First-principles data

HSE06+D3(BJ) run on AgNCO (P21/m), W substituting for Ag, 1 in 8 finished: theoretical widest band gap in the vicinity of the Fermi level = 1.709 eV, theoretical occupied-unoccupied gap = 1.709 eV, total spin magnetic moment of the cell = 5 μ_B, largest single-site spin moment (m_max) = 2.253 μ_B
r²SCAN0 run on ZrPtSSe3 (Pm), neutral sulfur antisite on the selenium site (S_{Se}) (site 3 of 3), 24 atoms/cell finished: theoretical widest band gap in the vicinity of the Fermi level = 1.607 eV, theoretical occupied-unoccupied gap = 1.607 eV
HSE06 run on InAl5As3Sb3 (P3m1), silicon at the indium position (Si_{In}), substituted fraction x = 1/4 finished: theoretical widest band gap in the vicinity of the Fermi level = 0.507 eV, theoretical occupied-unoccupied gap = 0.000 eV
HSE06 run on hexagonal BaTiO3 (P63/mmc) finished: theoretical widest band gap in the vicinity of the Fermi level = 3.363 eV, theoretical occupied-unoccupied gap = 3.363 eV; vs experimental value: BaTiO3 (P4mm): band gap = 3.2 eV (undoped)
HISS run on spinel GeCu2O4 (remark: not the ground state) finished: theoretical widest band gap in the vicinity of the Fermi level = 4.114 eV, theoretical occupied-unoccupied gap = 4.114 eV, largest single-site spin moment (m_max) = 0.789 μ_B; vs experimental value: ordered moment = 0.89 μB (for Cu, 2 K, neutron powder diffraction)
SOGGA run on chalcopyrite AgInTe2, lutetium at the indium position (Lu_{In}), substituted fraction x = 1/8 finished: theoretical widest band gap in the vicinity of the Fermi level = 0.321 eV, theoretical occupied-unoccupied gap = 0.321 eV; vs experimental value: undoped AgInTe2 (I-42d): band gap = 1.0 eV (approximate)
DSH run on Nb4Pt5Sn5 (P1) finished: theoretical widest band gap in the vicinity of the Fermi level = 1.111 eV, theoretical occupied-unoccupied gap = 1.111 eV
AM05 run on MgAl2O4 (Cmcm) finished: theoretical widest band gap in the vicinity of the Fermi level = 5.267 eV, theoretical occupied-unoccupied gap = 5.267 eV
DD-RSH-CAM run on Cd2Zn4S3Se3 (P3m1), neutral S interstitial, 48-atom cell finished: theoretical widest band gap in the vicinity of the Fermi level = 2.188 eV, theoretical occupied-unoccupied gap = 2.188 eV
HISS run on SnSiGe2 (P-4m2), Pb substituting for Si (site 2 of 2), 1 in 6 finished: theoretical widest band gap in the vicinity of the Fermi level = 0.603 eV, theoretical occupied-unoccupied gap = 0.603 eV
HSE06 run on wadsleyite (Mg2SiO4) (Imma), lead at the silicon position (Pb_{Si}), substituted fraction x = 1/8 finished: theoretical widest band gap in the vicinity of the Fermi level = 4.082 eV, theoretical occupied-unoccupied gap = 4.082 eV; vs experimental value: undoped Mg2SiO4 (forsterite, Pnma): optical gap = 7.5 eV (single crystal, onset of absorption, possibly excitonic, band gap may be higher, optical transmission)
TM run on CsRbTeSe (P3m1), Sb substituting for Te, 1 in 9 finished: theoretical widest band gap in the vicinity of the Fermi level = 0.425 eV, theoretical occupied-unoccupied gap = 0.000 eV
HISS run on Sr2CoB2O6 (C2/m) (remark: not the ground state) finished: theoretical widest band gap in the vicinity of the Fermi level = 5.617 eV, theoretical occupied-unoccupied gap = 5.617 eV, largest single-site spin moment (m_max) = 2.726 μ_B; vs experimental value: band gap = 3.5 eV (powder, UV-vis diffuse reflectance)
HSE06 run on Na2TiGeO5 (P4/nmm) finished: theoretical widest band gap in the vicinity of the Fermi level = 5.372 eV, theoretical occupied-unoccupied gap = 5.372 eV
DD-r²SCANH run on CsCuS (Cmcm), neutral copper monovacancy (V_{Cu}), 36 atoms/cell (remark: doubtful: the k-mesh, or the interpolation on it, may be too coarse) finished: theoretical widest band gap in the vicinity of the Fermi level = 2.693 eV
HSE06 run on NaNb3O8 (Pmmn) finished: theoretical widest band gap in the vicinity of the Fermi level = 4.142 eV, theoretical occupied-unoccupied gap = 4.142 eV
GW (G0W0@HSE06) run on AlB2P3 (Pmm2), gallium at the aluminum position (Ga_{Al}), substituted fraction x = 1/8 finished: theoretical widest band gap in the vicinity of the Fermi level = 1.354 eV, theoretical occupied-unoccupied gap = 1.354 eV
HSE06 run on keatite (SiO2), aluminum at the silicon position (Al_{Si}) (site 1 of 2), substituted fraction x = 1/12 finished: theoretical widest band gap in the vicinity of the Fermi level = 6.616 eV, theoretical occupied-unoccupied gap = 0.164 eV, total spin magnetic moment of the cell = 1 μ_B, largest single-site spin moment (m_max) = 0.171 μ_B; vs experimental value: undoped SiO2 (phase not stated): band gap = 9.0 eV (300 K)
PBEsol run on CuCNS (P63mc), lithium at the copper position (Li_{Cu}), substituted fraction x = 1/8 finished: theoretical widest band gap in the vicinity of the Fermi level = 2.035 eV, theoretical occupied-unoccupied gap = 2.035 eV; vs experimental value: undoped CuCNS (P63mc): band gap = 3.6 eV
HISS run on Tl4Br3At (Cmmm), cadmium at the thallium position (Cd_{Tl}) (next to 2 At and 4 Br), substituted fraction x = 1/16 finished: theoretical widest band gap in the vicinity of the Fermi level = 1.429 eV, theoretical occupied-unoccupied gap = 0.925 eV, total spin magnetic moment of the cell = 1 μ_B, largest single-site spin moment (m_max) = 0.471 μ_B
TASK run on ordered CdSn0.5Si0.5O3 (R3), antimony at the tin position (Sb_{Sn}), substituted fraction x = 1/4 finished: theoretical widest band gap in the vicinity of the Fermi level = 2.986 eV, theoretical occupied-unoccupied gap = 0.000 eV
r2SCAN run on Bi2Si3O9 (P63/m), magnesium at the bismuth position (Mg_{Bi}), substituted fraction x = 1/4 (remark: doubtful: a missing or small moment may come from starting with too little spin, or none) finished: theoretical widest band gap in the vicinity of the Fermi level = 4.417 eV, theoretical occupied-unoccupied gap = 0.000 eV
PBEsol run on Ga4Al2As5Sb (P1), C substituting for As (site 2 of 5), 1 in 10 finished: theoretical widest band gap in the vicinity of the Fermi level = 0.243 eV, theoretical occupied-unoccupied gap = 0.000 eV
HSE06 run on ordered In0.75Al0.25Sb (I-42m), cadmium at the indium position (Cd_{In}) (site 2 of 2), substituted fraction x = 1/12 finished: theoretical widest band gap in the vicinity of the Fermi level = 0.728 eV, theoretical occupied-unoccupied gap = 0.000 eV